DFT results

Formula; Space group; System; Method; G0W0-corrected r2SCAN minimum direct band gap [eV]; r2SCAN-based G0W0 direct–fundamental gap difference [eV]; experimental value
Na2PdP2; P2_1/c, monoclinic; start: r²SCAN; G0W0@r²SCAN; 1.26; 0.68; -
Ba2AsI2; C2/m, monoclinic; start: r²SCAN; G0W0@r²SCAN; 2.03; 0.00; -
Ne2MoS2; P3m1; -; G0W0@r²SCAN; 2.40; 0.00; -
LiZrNF2; R3m, rhombohedral; start: r²SCAN; G0W0@r²SCAN; 5.98; 0.51; -
Rb2Pt3S4; Fmmm; start: r²SCAN; G0W0@r²SCAN; 2.69; 0.18; -
Th3Pt3Bi4; I-43d; start: r²SCAN; G0W0@r²SCAN; 1.02; 0.03; -
B2 rubidium bromide; -; start: r²SCAN; G0W0@r²SCAN; 7.28; 0.16; RbBr (Fm-3m): optical gap = 6.6 eV (lowest absorption peak)
Y2ScH3Te3; P-6m2, hexagonal; -; G0W0@r²SCAN; 2.11; 0.00; -
magnesium pyrosulfate; P2_1/c, monoclinic; start: r²SCAN; G0W0@r²SCAN; 10.06; 0.00; -
ThTe3; P21/m; start: r²SCAN; G0W0@r²SCAN; 1.39; 0.12; -
sodium tetrafluoroborate; P2_12_12_1, orthorhombic; -; G0W0@r²SCAN; 13.95; 0.02; -
LiClO4·H2O; P1, triclinic; -; G0W0@r²SCAN; 10.42; 0.32; -
silica; I-43m, cubic; -; G0W0@r²SCAN; 10.02; 0.18; SiO2 (P42/mnm): optical gap = 8.75 eV (single crystal, 290 K, optical absorption threshold)
Ba2MgMoO6; R-3m; -; G0W0@r²SCAN; 4.03; 0.00; Ba2MgMoO6 (Fm-3m): band gap = 2.7 eV (powder, diffuse reflectance)
Ac2O2S; P-3m1; -; G0W0@r²SCAN; 4.80; 0.17; -
SrZr2SnS6; Pmn2_1, orthorhombic; start: r²SCAN; G0W0@r²SCAN; 2.01; 0.00; -